Simulation summary

With DFT-LDA, we obtain for Pt<sub>3</sub>In (Pm-3m, cubic) (on the lattice of Pt3Ag) an average band velocity magnitude at E<sub>F</sub> of 4.162 10⁵ m/s, a G<sub>VRH</sub> of 96.50 GPa, a VRH Young's modulus of 261.8 GPa, an elastic modulus C<sub>11</sub> of 390.7 GPa, an elastic modulus C<sub>12</sub> of 260.9 GPa and an elastic modulus C<sub>44</sub> of 125.9 GPa.

With PBE+D3(BJ), we obtain for TaPtSe<sub>4</sub> (C2/c, monoclinic) (+0.75% uniaxial strain along [010]) a unit-cell parameter a of 11.59 Å, a unit-cell edge length b of 7.081 Å, a c-axis lattice parameter of 6.253 Å, a theoretical density of 8.962 g/cc, an average nearest-neighbor distance of 2.511 Å and a d<sub>min</sub>(Se–first shell) of 2.494 Å.

With r²SCAN, we obtain for MgGeN<sub>2</sub> (R-3m, rhombohedral) an orientationally averaged effective hole mass (harmonic average) of 0.683 m0.

Calculations on BaCaHf2O6 (P4/mmm) (on the lattice of BaSrHf2O6) with r²SCAN yield an average nearest-neighbor distance of 2.243 Å and a mean bond length between the Ca site and its 12 nearest neighbours of 2.916 Å.

Calculations on LaBa<sub>2</sub>TaO<sub>6</sub> (C2/m, monoclinic) with MACE-MPA-0 (machine-learned potential) yield an E<sub>form</sub> of -3.25 eV atom⁻¹.

With PET-OMat-S (machine-learned potential), we obtain for W<sub>2</sub>AlN (P6<sub>3</sub>/mmc, hexagonal) a lowest optical phonon frequency at Γ (imaginary shown as negative) of 42.45 cm-1.

With GGA-PBE, we obtain for KMgBi (P4/nmm, tetragonal) (+2.25% shear strain between [100] and [001]) an E(ε) − E(0) of 0.532 meV atom⁻¹ and a shearing stress of 0.221 GPa.

Calculations on Fe<sub>3</sub>Ni<sub>4</sub> (C2/m, monoclinic) (-2% biaxial strain in the (100) plane) with PET-OMat-S (machine-learned potential) yield a volume per atom of 10.9 Å³/atom.

Calculations on Ti<sub>3</sub>Fe<sub>5</sub> (Im-3m, cubic) with DFT-LDA yield a density of states within about 0.2 eV of the Fermi energy of 0.661 states/eV per atom, a spin polarization ratio near the Fermi energy of 43.07 % and a maximum spin magnetic moment on a single atom of 2.272 Bohr magnetons.

With PET-OMat-S (machine-learned potential), we obtain for Ba<sub>2</sub>ScTaO<sub>6</sub> (P4/mmm, tetragonal) (-3.6% biaxial strain in the (001) plane) an E(ε) − E(0) of 42.06 meV atom⁻¹ and a ⟨σ<sub>∥</sub>⟩ (tension positive) of -13.94 GPa.

Calculations on RuNbO<sub>4</sub> (Cmmm, orthorhombic) with GGA-PBE (remark: doubtful: it includes the strain energy of another functional's geometry) yield an E<sub>form</sub> of -1.80 eV atom⁻¹.

Calculations on SbB7N8 (Pmm2) with r²SCAN+rVV10 yield a density of states within about 0.4 eV of the Fermi energy of 0.146 states/eV per atom.

Calculations on KNaZn<sub>2</sub>F<sub>6</sub> (Fm-3m, cubic) (at 6 GPa) with WC yield a calculated smallest direct gap of 3.539 eV.

Calculations on HfZrN<sub>2</sub> (P-6m2, hexagonal) with DFT-LDA yield a volume per atom of 11.4 Å³/atom.

With MACE-MPA-0 (machine-learned potential), we obtain for CsCuH<sub>4</sub>SO<sub>5</sub> (Cm, monoclinic) (remark: without LO-TO splitting) a highest Γ-point phonon frequency of 3163 cm-1.

With WC, we obtain for Mo<sub>4</sub>SeTe<sub>7</sub> (Pm, monoclinic) (+3% biaxial strain in the (001) plane) an electron band mass of 0.75 m0.

Calculations on MnCdC<sub>2</sub>O<sub>6</sub> (R-3, rhombohedral) with PET-OMat-S (machine-learned potential) yield a bulk modulus B<sub>0</sub> of 92 GPa.

With GGA-PBE, we obtain for ZrTi<sub>3</sub>O<sub>8</sub> (P2/m, monoclinic) (+1.5% biaxial strain in the (100) plane) a unit-cell parameter a of 4.614 Å, a unit-cell edge length b of 3.102 Å, a c-axis lattice parameter of 9.557 Å, a theoretical density of 4.405 g/cc, an average nearest-neighbor distance of 1.993 Å and a d<sub>min</sub>(O–first shell) of 1.977 Å.

Calculations on Mg<sub>3</sub>ZnO<sub>4</sub> (P4/mmm, tetragonal) (-4.5% uniaxial strain along [001]) with DFT-LDA (remark: without LO-TO splitting) yield a highest Γ-point phonon frequency of 689 cm-1.

Calculations on C11b Cr2Al (I4/mmm) (-1% uniaxial strain along [110]) with SCAN yield a density of states within about 0.2 eV of the Fermi energy of 0.755 states/eV per atom and an average band velocity magnitude at E<sub>F</sub> of 3.111 10⁵ m/s.

With DFT-LDA, we obtain for GaSbP<sub>6</sub> (R3m, rhombohedral) (-1% biaxial strain in the (0001) plane) a density of states within about 0.2 eV of the Fermi energy of 0.206 states/eV per atom.

Calculations on wurtzite ZnSe (P63mc) (+3% biaxial strain in the (0001) plane) with GW (G0W0 from PBE) yield a calculated bandgap energy of 2.16 eV. Experimentally, unstrained ZnSe (wurtzite, P63mc) has a band gap of 2.83 eV (300 K, direct).

Calculations on a two-dimensional (2D) nanosheet of NbSe<sub>2</sub> with GGA-PBEsol yield a density of states within about 0.2 eV of the Fermi energy of 0.867 states/eV per atom and an average in-plane Young's modulus Y<sub>2D</sub> of 82.71 N/m.

With PET-OMat-S (machine-learned potential), we obtain for Zr<sub>4</sub>Al<sub>3</sub>C<sub>6</sub> (P6<sub>3</sub>/mmc, hexagonal) (+2% uniaxial strain along [11-20], other dimensions held) an E(ε) − E(0) of 5.933 meV atom⁻¹ and a uniaxial tensile stress (negative in compression) of 7.510 GPa.

Calculations on BaMn<sub>2</sub>Bi<sub>2</sub> (I4/mmm, tetragonal) (+3.6% biaxial strain in the (100) plane, other dimensions held) with r²SCAN yield a net magnetization of 0.00 μB per atom.

Calculations on Fe<sub>3</sub>PtNi<sub>8</sub> (C2/m, monoclinic) with EAM (force field) yield a volume per atom of 11.2 Å³/atom.

With SevenNet-0 (machine-learned potential), we obtain for stannite Cu2HgGeS4 (I-42m) (-1% biaxial strain in the (001) plane) an E(ε) − E(0) of 0.906 meV atom⁻¹ and a ⟨σ<sub>∥</sub>⟩ (tension positive) of -0.706 GPa.

With MACE-MPA-0 (machine-learned potential), we obtain for MgIn<sub>2</sub>HfO<sub>6</sub> (P-6m2, hexagonal) an E<sub>form</sub> of -2.33 eV atom⁻¹.

Calculations on InGa2AlSe4 (P3m1) with HSE06@PBE yield a calculated smallest direct gap of 1.570 eV.

Calculations on LiAg<sub>3</sub>O<sub>2</sub> (Pn-3m, cubic) (on the lattice of Na3LiO2) with HSE yield a calculated bandgap energy of 0.00 eV.

With r²SCAN, we obtain for In<sub>2</sub>Ga<sub>3</sub>P<sub>5</sub> (R3m, rhombohedral) an electron band mass of 0.15 m0.

Calculations on Nd<sub>2</sub>NiO<sub>4</sub> (Fmmm, orthorhombic) (at 5 GPa) with HSE yield a maximum spin magnetic moment on a single atom of 2.870 Bohr magnetons. When Nd2NiO4 (P42/ncm) is measured, the ordered moment is 3.2 μB (for Nd, at 1.5 K, by neutron diffraction, on a polycrystal).